Computed values

Within DFT-LDA, cubic CdF2 is found to have a volume per atom of 13 Å^3/atom. As measured, it has a volume of 13.03 Å³/atom (diffraction).
Within GGA-PBEsol, cristobalite-type GeO2 (P4_12_12) (+0.75% [100] uniaxial strain) is found to have a strain energy Es of 0.104 meV/atom and a σ_uniaxial (tensile > 0) of 0.299 GPa.
Within GGA-PBEsol, MgIn2SeS3 (P1) (+3.6% uniaxial strain along [100]) (remark: without LO-TO splitting) is found to have a highest Γ-point phonon frequency of 336 1/cm.
AlGa2MgLa (I-4m2) was studied in HSE06 hybrid DFT, where its computed VBM–CBM gap equals 0.0 eV.
Within r2SCAN meta-GGA, YScCu2O2Te2 (P4mm) (on the lattice of YScCu2O2Se2) is found to have a mean distance to the closest neighbouring atom of 2.337 angstrom and a ⟨dNN⟩ (Te site, 4-fold coordination) of 2.555 angstrom.
Mg2Be2Se3Te (R3m) (+2% [1-100] uniaxial strain, lateral dimensions fixed) was studied in GGA-PBEsol (remark: without LO-TO splitting), where its highest Γ-point phonon frequency equals 538 1/cm.
Within DFT-LDA, In2O3 (C2/m) (remark: doubtful: it includes the strain energy of another functional's geometry) is found to have an E_f of -1.9 eV/atom. When In2O3 (Ia-3) is measured, the formation enthalpy is -222.47 kcal/mol, or -1.9294 eV/atom (298 K).
Within r2SCAN meta-GGA, CaSi2 (P4332) (on the lattice of BaSi2) is found to have a computed VBM–CBM gap of 0.0 eV. Experimentally, unstrained CaSi2 (Cc type, tetragonal) has a band gap of 0 eV (a metal, no gap).